First-principles data

We ran PET-OMat-S (machine-learned potential) on AlTaO4 (Pbcn) and found that its volume per atom is 10.3 Å³ per atom. In experiments on it, the volume is 10.06 Å³/atom (diffraction).
When GeBiSbTe4 (I-4m2, tetragonal) is calculated with optB88-vdW, the volume per atom is 33.3 Å³ per atom.